Calculated properties

[PBEsol] Li2CuAsS4 (space group #7): electron band mass = 0.87 m_0
[EV93] HgIn4P4S (space group #160): electron band mass = 0.09 m_0
[PBEsol] LuTaN2O (space group #14), cell parameters taken from LaTaN2O: electron band mass = 0.56 m_0
[AK13] SiAs2O7 (space group #176): electron band mass = 0.75 m_0
[HSE06] CsKZn2Sb2 (space group P-3m1): electron band mass = 0.09 m_0
[rVV10] C2H6Zn (space group #14), under 1 GPa: electron band mass = 0.68 m_0
[r2SCAN] Rb2PtC6N6 (space group #162): electron band mass = 4.65 m_0
[MVS] C10H10O4Se2 (space group P-1), on the lattice of C10H10O4S2: electron band mass = 1.61 m_0
[GLLB-SC] anticotunnite lithium oxide, (100) in-plane biaxial strain of +3%, no out-of-plane cell relaxation: electron band mass = 0.79 m_0
[GFN1-xTB (tight binding)] molybdenum diselenide (space group #187), under 4 GPa (remark: doubtful: it relaxed to a cell whose proportions differ from the given one's by over 8%): electron band mass = 0.85 m_0; vs experiment: MoSe2 (1H monolayer, P63/mmc): electron mass = 0.8 m_e (monolayer, temperature dependence of Shubnikov-de Haas oscillation amplitude)
[LDA] Rb2CsNbO4 (space group Ama2): electron band mass = 0.54 m_0
[rVV10] C7H5P (space group Pc), on the lattice of C7H5As: electron band mass = 2.26 m_0
[HISS+SOC] C4H20B4F2N2O6 (space group #2), under 3 GPa (remark: doubtful): electron band mass = 2.24 m_0
[mBJ] AgAuCdO2 (space group #15): electron band mass = 1.00 m_0
[r2SCAN] chalcopyrite CuAlSe2 (space group I-42d): electron band mass = 0.15 m_0
[rVV10] C18H10S4 (space group #2): electron band mass = 1.76 m_0